DFT results

When C6Cl8O4 [P-1] (at 3 GPa) is calculated with r²SCAN+D3(BJ), the mean atomic volume is 15.7 Å3/atom.
We ran LAK on Ca2PdAu3In2 [P3m1, no. 156] and found that its near-Fermi-level density of states (DOS, window half-width ≈ 0.2 eV) is 0.449 states/eV per atom.
We ran hybrid DFT (HSE06) on ordered Ag2GeS2Te0.5Se0.5 [Cm, no. 8] (biaxially strained by +2% in the (001) plane) and found that its calculated smallest direct gap is 1.424 eV.
When L12 Pt3Ag is calculated with PET-MAD-S 1.6 (machine-learned potential), the mean atomic volume is 15.7 Å3/atom. Measurements on Pt3Ag (Pm-3m) find a volume of 14.83 Å³/atom (diffraction).